Crystal	Symmetry	Case	Functional	Remark	Result	lab value
Ca4SnP	P4/mmm	-	r²SCAN	-	density of states within about 0.2 eV of the Fermi level 0.387 states/eV per atom; Drude plasma energy (mean over directions) 2.439 eV; Drude plasma energy (in the basal plane) 2.223 eV; Drude plasma energy (along c) 2.824 eV; resistivity times mean free path, ρλ (mean over directions) 35.12 10⁻¹⁶ Ω m²; resistivity times mean free path, ρλ (in the basal plane) 40.91 10⁻¹⁶ Ω m²	-
cubic Pd1 Sb1 Ti6	Pm-3	-	WC	doubtful: it includes the strain energy of another functional's geometry	energy of formation -0.4 eV per atom	-
tetragonal ordered Sc0.125Ga0.75Al0.125N	P-42m	-	GFN1-xTB (tight binding)	-	volume 12 Å³ per atom	-
hexagonal Cu1 Se2 W1	P6_3mc	-	DFT-LDA	-	density of states within about 0.2 eV of the Fermi level 0.404 states/eV per atom	-
cubic As1 Br3 Sr3	Pm-3m	-	PET-OMAD-S+D3(BJ) (machine-learned potential)	without LO-TO splitting	top optical phonon 163 cm⁻¹	-
cubic Co2 Si1 Ti1	Fm-3m	-	r²SCAN	-	density of states within about 0.2 eV of the Fermi level 0.213 states/eV per atom; mean Fermi velocity 4.152 10⁵ m/s; spin polarisation near the Fermi level 100 %; largest spin moment on one atom 1.164 μB	-
La2CN2O2	P-3m1	-	SevenNet-0 (machine-learned potential)	-	elastic constant C44 8.51 GPa; Poisson's ratio (Hill average) 0.405	-
hexagonal Ag1 Ga2 Ti2 Zn1	P-6m2	at a pressure of 12 GPa	HSE	-	lowest optical phonon at the zone centre (negative if imaginary) 57.06 cm⁻¹	-
W2Ta	Cmcm	-	EAM (force field)	without LO-TO splitting	top optical phonon 214 cm⁻¹	-
tetragonal Ag1 Cu2 Zn1	P4/mmm	-	GGA-PBEsol	-	lowest optical phonon at the zone centre (negative if imaginary) 114.4 cm⁻¹	-
CuAl2-type FeGe2	-	ε_biax = +2.4% in the (110) plane, all other strains zero	PBEsol+DMFT	-	calculated band gap 0.0 eV	unstrained FeGe2 (I4/mcm): band gap 0 eV (metallic, no gap)
tetragonal Bi1 Ca1 Sn2	P4/mmm	-	r²SCAN	doubtful	mean Fermi velocity 7.396 10⁵ m/s	-
MgCuAl	Imma	-	PET-OMAD-S (machine-learned potential)	-	shear modulus (Hill average) 46.66 GPa; Young's modulus (Hill average) 117.9 GPa; Poisson's ratio (Hill average) 0.263; longitudinal speed of sound in a polycrystal 5.944 km/s; transverse speed of sound in a polycrystal 3.369 km/s; elastic Debye temperature 447.7 K	-
hexagonal Al2 Lu1 Pd4 Y1	P-6m2	-	HISS	-	calculated band gap 0.0 eV	-
Nb4Ni	Fmmm	at 4 GPa	r²SCAN	without LO-TO splitting	top optical phonon 253 cm⁻¹	-
orthorhombic Au2 Ba1 Pb1 Te4	I222	-	rev-vdW-DF2	without LO-TO splitting	top optical phonon 164 cm⁻¹	-